Calculated properties

formula & symmetry & system & expt. & theory & remark & result \\
\hline
trigonal ordered WS₀.₇₅Se₁.₂₅ & P3m1 & 25% unlike-species pairs, P3m1 ordering & - & PET-OMAD-S+D3(BJ) (machine-learned potential) & - & cell volume per atom 17.9 Å³/atom \\
Ga2AlN3 & P3m1 & -2% uniaxial strain along [11-20] & - & PBEsol & - & a-axis lattice constant 3.158 Å; unit-cell parameter c 15.42 Å; volumetric mass density 5.270 g/cm^3; avg. NN distance r_NN 1.913 Å; smallest first-neighbour distance of aluminum 1.895 Å; maximum first-shell bond length around aluminum 1.912 Å \\
trigonal As2 Sc1 Tl1 & P3m1 & at a pressure of 4 GPa & - & PBE & - & computed minimum direct band gap 0.611 eV \\
cubic perovskite CsPbF₃ & - & at a pressure of 2 GPa & CsPbF3 (Pm-3m) at ambient pressure: volume 22.12 Å³/atom (diffraction) & PBE+D3(BJ) & - & cell volume per atom 22.0 Å³/atom \\
monoclinic HfO2 & P21/c & - & formation enthalpy -1144.7 kJ/mol (monoclinic, 298 K) & r2SCAN & doubtful: it includes the strain energy of another functional's geometry & E_f -3.80 eV/atom \\
hexagonal close-packed Ni & - & - & Ni (fcc, Fm-3m): saturation moment per atom 0.61 μB (0 K) & r2SCAN & - & net magnetization 0.73 Bohr magnetons per atom \\
tetragonal BaTiO3 & P4mm & - & - & PET-OMat-S (machine-learned potential) & - & min. optical phonon freq. at Γ (imag. as negative) -140.1 1/cm \\
cubic Ba2 In1 O6 Re1 & Fm3̄m & - & - & PBE & - & net magnetization 0.20 Bohr magnetons per atom \\
hexagonal N1 Zr1 & P6₃/mmc & uniaxial strain ε = -2% along [11̄00] & - & r2SCAN & - & electronic DOS in a window of about ±0.2 eV centered on the Fermi energy 0.268 states/eV per atom; E(ε) − E(0) 7.029 meV per atom; axial stress under uniaxial loading (tensile positive) -9.140 GPa \\
rhombohedral Li2 O6 Sb1 Ta1 & R3 & at a pressure of 9 GPa & - & HSE06@PBE & - & computed band-gap energy 5.02 eV \\
B2 TiRu & - & - & formation enthalpy -154 kJ/mol, or -0.798 eV per atom (by calorimetry) & LAK & - & E_f -0.89 eV/atom \\
cubic Ag1 Pb3 & Pm3̄m & - & - & PBE & - & volumetric mass density 10.67 g/cm^3; avg. NN distance r_NN 3.424 Å; a-axis lattice constant 4.842 Å; Pb-site bond length averaged over the 12 nearest neighbours 3.424 Å \\